Calculated properties

Q: What does our DFT code (PBE-D4) give for the copper form of boron-substituted laumontite-type silica with 4 Ge?
A: The host–guest binding energy for CO is 191 kJ mol⁻¹, the host–guest binding energy for CO2 is 49.8 kJ mol⁻¹, the ρ is 2.42 g/cc and the pore limiting diameter is 3.4 Å.

Q: What does VASP (PBEsol with hybrid band edges) give for CdTe–ZnTe mixed crystal with 50% ZnTe and Na impurities at a density of 10^18.2 cm⁻³ (growth conditions: 1000 °C, anion share 0.7)?
A: The log10 of the hole concentration in cm⁻³ is 17.30, the acceptor level above the valence band maximum is 0.0472 eV, the log₁₀ of the charge carried by compensating defects in e per cm³ is 17.9 and the dopant chemical potential relative to saturation is -0.351 eV.

Task: estimate the r2SCAN+rVV10 result for AlMg2TeI5 (Cm).
Answer: E_f -0.92 eV/atom

Q: What does band alignment (HSE06, as a correction to r2SCAN+rVV10) give for the (11-20) facet of LiNbO3-type SnMgO3 (against: InP)?
A: The E_CBM − E_CBM(InP) at the HSE06 level is -0.70 eV, the HSE06 valence band offset (hole barrier) from InP is 3.48 eV and the HSE06 limiting barrier height for carriers from InP is -0.70 eV.

Task: estimate the r2SCAN, against HSE06's band edges result for a Hf substitutional on Nb (Hf_Nb) in Nb4KRb3N8 (P2_12_12_1).
Answer: acceptor energy level EA measured from the top of the valence band 0.26 eV and min(ET − EV, EC − ET) for the deepest defect level 0.26 eV

Q: What does r2SCAN+rVV10 give for HgSrO2 (R-3m)?
A: The volume per atom is 19.9 Å^3/atom.
Experiment gives HgSrO2 (P3221) a volume of 20.14 Å³/atom (diffraction).

Q: What does B3LYP-D3(BJ) saddle energies with OrbMol vibrations in Eyring rates give for HF with O=C(O)C1CC1 at 160 °C and 3000 Pa (remark: the pressure is the additive's, beside 1,000 Pa of HF)?
A: The ratio of additive-assisted to total nitride etch rate is 0.83, the common logarithm of the nitride etching rate in nanometres per minute is -2.27 and the log10 selectivity towards nitride is 4.35.

Task: estimate the r2SCAN meta-GGA result for the (116) surface of TbRh2Si2 (I4/mmm).
Answer: surface energy 1.81 J m⁻²

Q: What does r2SCAN meta-GGA give for HfO2: the (−111) surface of monoclinic HfO2 with 3 F, 1 O and 2 H added, structure 0c881d?
A: The relative energy (starting structure = 0) is -1.34 eV.

Q: What does our DFT code (PBEsol) give for the Si(001) slab with an additional 1 B, 2 Cl and 2 H (config. 449813)?
A: The relative energy (starting structure = 0) is -0.15 eV.

Task: estimate the HSE (33% exact exchange) defect and phase energies with PBEsol corrections in mass action result for GaAs, doped with 10^18.5 cm⁻³ Be, grown at 600 °C with anion share 0.5.
Answer: dopant chemical potential relative to saturation -0.368 eV

Q: What does r2SCAN+rVV10 give for MgK2Te2 (Ibam)?
A: The E_f is -1.23 eV/atom.